DFT results

ordered In0.6Al0.4P0.4As0.6 (Imm2, #44); hybrid DFT (HSE06); calculated width of the largest electronic gap close to EF: 1.456 eV; calculated HOMO-LUMO gap: 1.456 eV
Ge5Si11 (Cm); SCAN0; calculated width of the largest electronic gap close to EF: 1.892 eV; calculated HOMO-LUMO gap: 1.892 eV
As2 B4 P1 Sb1 (Cm, #8); r2SCAN+D4; calculated width of the largest electronic gap close to EF: 0.921 eV; calculated HOMO-LUMO gap: 0.921 eV
bixbyite In2O3 (Ia-3, #206); hybrid DFT (HSE06); calculated width of the largest electronic gap close to EF: 2.597 eV; calculated HOMO-LUMO gap: 2.597 eV [measured: band gap 2.61 eV (indirect)]
CaSnO3 (P21/c); DD-r2SCANH; calculated width of the largest electronic gap close to EF: 5.439 eV; calculated HOMO-LUMO gap: 5.439 eV [measured: CaSnO3 (Pnma): band gap 4.4 eV (powder, diffuse reflectance)]
Mg2 O4 Si1 (Cmc2_1, #36), B_Si defect, substitution level 1/6; hybrid DFT (HSE06); calculated width of the largest electronic gap close to EF: 3.767 eV; calculated HOMO-LUMO gap: 2.636 eV; net spin magnetic moment per cell: 1 μ_B; maximum site-projected spin moment: 0.633 μ_B [measured: undoped Mg2 O4 Si1 (forsterite, olivine, Pnma): band gap 8.8 eV (approximate)]
Hf1 Mg1 O4 Zn1 (Imma, #74), P_O defect (next to 2 Hf, 1 Mg and 1 Zn), substitution level 1/16; hybrid DFT (HSE06) (remark: doubtful); calculated width of the largest electronic gap close to EF: 1.341 eV
B4 Ga1 P5 (Imm2, #44), F_i^0 defect, supercell of 30 atoms; hybrid DFT (HSE06); calculated width of the largest electronic gap close to EF: 0.662 eV; calculated HOMO-LUMO gap: 0.000 eV
β-HgS (F-43m, #216), Au_Hg defect, substitution level 1/27; PBE0 (remark: doubtful: the run may have ended in a false, metastable or unconverged electronic or spin state); calculated width of the largest electronic gap close to EF: 0.285 eV; calculated HOMO-LUMO gap: 0.285 eV; net spin magnetic moment per cell: 3 μ_B; maximum site-projected spin moment: 0.336 μ_B [measured: HgS (F-43m): optical gap 0.54 eV (film, absorption edge from transmission and reflection)]
Sb1 Sc1 Se2 Te1, Va_Se^0 defect (next to 2 Sb and 1 Sc) in a sheet, supercell of 30 atoms; hybrid DFT (HSE06); calculated width of the largest electronic gap close to EF: 0.465 eV; calculated HOMO-LUMO gap: 0.465 eV
ordered Sc0.625In0.25Al0.125N (C222, #21), Va_Sc^0 defect (site 4 of 4), supercell of 48 atoms; DFT (r2SCAN); calculated width of the largest electronic gap close to EF: 1.808 eV; calculated HOMO-LUMO gap: 0.000 eV
β-ZnMoO4, vanadium dopant on a zinc site, substitution level 1/4; PBE0-1/3; calculated width of the largest electronic gap close to EF: 2.512 eV; calculated HOMO-LUMO gap: 1.999 eV; net spin magnetic moment per cell: 3 μ_B; maximum site-projected spin moment: 2.112 μ_B [measured: undoped ZnMoO4 (wolframite, P2/c): band gap 3.22 eV]
Ba1 Cu1 Sc1 Se3 (Cmcm, #63), Bi_Se defect (6-fold site), substitution level 1/18; hybrid DFT (HSE06); calculated width of the largest electronic gap close to EF: 0.945 eV; calculated HOMO-LUMO gap: 0.000 eV
Al2 As1 Ga4 Sb5 (P1, #1), B_Ga defect (site 2 of 4), substitution level 1/12; hybrid DFT (HSE06); calculated width of the largest electronic gap close to EF: 0.443 eV; calculated HOMO-LUMO gap: 0.443 eV
ordered W0.5Mo0.5S1.5Se0.5 (P-3m1, #164), P_Se defect, substitution level 1/6; r2SCAN+D3(BJ)-ATM (remark: doubtful); calculated width of the largest electronic gap close to EF: 0.629 eV
HfTiSnS6, neutral Ti-on-Hf antisite in a sheet, 36-atom cell; SG4; calculated width of the largest electronic gap close to EF: 0.458 eV; calculated HOMO-LUMO gap: 0.458 eV
Br2 I1 Tl1 (P6_3/mmc, #194); HSE12s; calculated width of the largest electronic gap close to EF: 2.579 eV; calculated HOMO-LUMO gap: 2.579 eV
Cd3 Se5 Te1 Zn3 (Cm, #8), Al_Cd defect (site 2 of 3), substitution level 1/9; hybrid DFT (HSE06); calculated width of the largest electronic gap close to EF: 1.626 eV; calculated HOMO-LUMO gap: 0.000 eV
O2 Sn1 Zn1 (P-1, #2), Va_Zn^0 defect (site 1 of 2), supercell of 32 atoms; hybrid DFT (HSE06); calculated width of the largest electronic gap close to EF: 1.725 eV; calculated HOMO-LUMO gap: 1.725 eV
half-Heusler TiPtGe (F-43m, #216); PBE0; calculated width of the largest electronic gap close to EF: 2.325 eV; calculated HOMO-LUMO gap: 2.325 eV
cubic pyrochlore Ca2Ta2O7; GW (G₀W₀@HSE06); calculated width of the largest electronic gap close to EF: 4.554 eV; calculated HOMO-LUMO gap: 4.554 eV
Cr1 Rb1 Se2 (P-3m1, #164), Cl_Se defect, substitution level 1/18; M05 (remark: doubtful); calculated width of the largest electronic gap close to EF: 1.327 eV; calculated HOMO-LUMO gap: 1.327 eV
Lu2SiO5 (P21/c), Nb substituting for Lu (site 2 of 2), 1 in 8; hybrid DFT (HSE06); calculated width of the largest electronic gap close to EF: 3.082 eV; calculated HOMO-LUMO gap: 2.762 eV; net spin magnetic moment per cell: 2 μ_B [measured: undoped Lu2SiO5 (C2/c): optical gap 6.6 eV (8 K)]
Pb5 S7 Sn2 (P-1, #2); hybrid DFT (HSE06); calculated width of the largest electronic gap close to EF: 0.264 eV; calculated HOMO-LUMO gap: 0.264 eV
SiGe3N4O2 (P1), neutral O vacancy (next to 2 Ge), 30-atom cell; DFT (PBEsol); calculated width of the largest electronic gap close to EF: 2.889 eV; calculated HOMO-LUMO gap: 2.889 eV
B2 Ge1 Mg1 O6 (R-3, #148); DSH; calculated width of the largest electronic gap close to EF: 8.836 eV; calculated HOMO-LUMO gap: 8.836 eV
Ca1 Cu1 S2 Sc1 Te1 (Cmcm, #63), Br_Te defect, substitution level 1/6; N12; calculated width of the largest electronic gap close to EF: 0.368 eV; calculated HOMO-LUMO gap: 0.000 eV
Ga7 P6 Sb1 (R3m, #160); CAM-B3LYP; calculated width of the largest electronic gap close to EF: 3.119 eV; calculated HOMO-LUMO gap: 3.119 eV
Hf2 S1 Se5 Sn1 (Cm, #8); r2SCAN+D3(BJ); calculated width of the largest electronic gap close to EF: 0.310 eV; calculated HOMO-LUMO gap: 0.310 eV
C2NH8Br (P21/m), Cl substituting for Br, 1 in 4; GW (G₀W₀@r2SCAN); calculated width of the largest electronic gap close to EF: 7.899 eV; calculated HOMO-LUMO gap: 7.899 eV
ordered CdS0.25Se0.25Te0.5 (Amm2, #38); hybrid DFT (HSE06); calculated width of the largest electronic gap close to EF: 1.303 eV; calculated HOMO-LUMO gap: 1.303 eV
Ba1 O3 Ti1 (Pm, #6), Va_O^0 defect (next to 2 Ti), supercell of 30 atoms; WC (remark: doubtful: the moment doesn't fit the electron count, so bands are partly filled on this k-mesh); calculated width of the largest electronic gap close to EF: 1.844 eV; calculated HOMO-LUMO gap: 0.000 eV [measured: Ba1 O3 Ti1 (P4mm): band gap 3.2 eV (undoped)]